DFT results

Crystal & Space group & Case & Method & Remark & Result & observed \\
\hline
Mo$_{6}$Nb$_{3}$W & Amm2 & - & optB86b-vdW & - & density of states within about 0.4 eV of the Fermi level 0.499 states/eV per atom & - \\
B$_{4}$MoV & P6/mmm & - & PBEsol & - & bulk modulus 312 GPa & - \\
Ag$_{2}$GaS$_{4}$Sc & I$\bar{4}$ & - & LDA & doubtful & hole mass (harmonic mean over directions) 2.004 m_e & - \\
ClIO$_{2}$Tl$_{2}$ & Pmm2 & biaxially strained by +1.2% in the (001) plane & r2SCAN+D3(BJ) & doubtful: the gap is so narrow that the bands may be crossed or inverted & calculated band gap 0.13 eV & - \\
Ga$_{3}$Ti$_{4}$ & P6/mmm & - & SCAN+rVV10 & - & volume 15.4 Å³/atom & - \\
CdHg$_{3}$Te$_{5}$Zn & Imm2 & pressure: 2 GPa & r2SCAN+rVV10 & - & volume 32.0 Å³/atom & - \\
CsH$_{2}$RbS$_{2}$ & Pm & biaxially strained by -0.75% in the (100) plane & PET-OMat-S (machine-learned potential) & - & lowest optical phonon at the zone centre (negative if imaginary) 35.30 cm⁻¹ & - \\
2H-CSi & P6$_{3}$mc & biaxially strained by +2.4% in the (11$\bar{2}$0) plane & r2SCAN+D4 & - & lowest optical phonon at the zone centre (negative if imaginary) 268.5 cm⁻¹; mean electronic relative permittivity 6.708; long-wavelength refractive index (mean over directions) 2.590 & unstrained CSi (2H, P63mc): electronic permittivity = 6.51 (in the basal plane), refractive index = 2.6686 (at 500 nm) \\
GeO$_{3}$Zn & P$\bar{1}$ & same cell size and shape as ZnTiO$_{3}$ & r2SCAN+D3(BJ) & - & static permittivity 13.0 & - \\
Sc5Al3N8 & P4mm & - & PET-MAD-S 1.6 (machine-learned potential) & - & elastic constant C44 193.6 GPa; Poisson's ratio (Hill average) 0.174; longitudinal speed of sound in a polycrystal 10.27 km/s; transverse speed of sound in a polycrystal 6.451 km/s; elastic Debye temperature 972.8 K & - \\
In5PSb4 & R3m & +1.5% biaxial strain in the (0001) plane & r²SCAN & - & lowest optical phonon at the zone centre (negative if imaginary) 27.19 cm⁻¹ & - \\
InP & P4$_{2}$/mnm & - & BLYP & without LO-TO splitting & top optical phonon 309 cm-1 & InP (zinc blende (B3), F-43m): highest zone-centre phonon = 306.9 cm⁻¹ (confocal micro-Raman) \\